Calculated properties

At the B3LYP level, monocalcium gallate [#33] shows a formation energy of -2.45 eV/atom.
According to PBE0, gadolinium copper oxide [#139] has a formation energy of -2.73 eV/atom.
At the RPBE level, perovskite terbium scandate shows a formation energy of -3.33 eV/atom.
According to r2SCAN+D3, GdRh2Si2 [#139] has a formation energy of -1.20 eV/atom.
According to hybrid DFT (HSE06), SrCd2Sb2 [P-3m1] has a formation energy of -0.62 eV/atom.
According to BLYP, molybdenum oxide dichloride [#12] (remark: it relaxed far from the starting structure) has a formation energy of -1.43 eV/atom. When it is measured, the formation enthalpy is -126 kcal/mol (298 K).
At the MS2 level, braunite Mn7O12Si shows a formation energy of -2.04 eV/atom. As measured, Mn7O12Si (I41/acd) has a formation enthalpy of -4260 kJ/mol (braunite, 298.15 K).
At the r2SCAN0 level, jalpaite Ag3CuS2 shows a formation energy of -0.24 eV/atom.
At the rVV10 level, ScPd [Pm-3m] shows a formation energy of -0.89 eV/atom. Experimentally, it has a formation enthalpy of -179 kJ/mol.
According to rVV10, B1 rubidium chloride has a formation energy of -2.14 eV/atom. Measurements on it find a formation enthalpy of -435.4 kJ/mol (298 K).
At the vdW-DF2 level, BFeO4Pb [#62] shows a formation energy of -1.92 eV/atom.
According to DFT-PBEsol, rhombohedral titanium(III) fluoride [#167] has a formation energy of -3.35 eV/atom. In the lab, it shows a formation enthalpy of -343.1 kcal/mol (298 K).
At the PBE0 level, uranium trisilicide [#221] shows a formation energy of -0.43 eV/atom. In the lab, USi3 (Pm-3m) shows a formation enthalpy of -31.2 kcal/mol (298 K).
According to DFT-PBE, CsCl-type RhSc has a formation energy of -1.01 eV/atom. When it is measured, the formation enthalpy is -189 kJ/mol.
According to PBE0, GdPd [Cmcm] has a formation energy of -0.93 eV/atom. Measurements on it find a formation enthalpy of -165.2 kJ/mol (powder, direct synthesis calorimetry).
According to r2SCAN+rVV10, thallium bismuth disulfide [#166] has a formation energy of -0.50 eV/atom.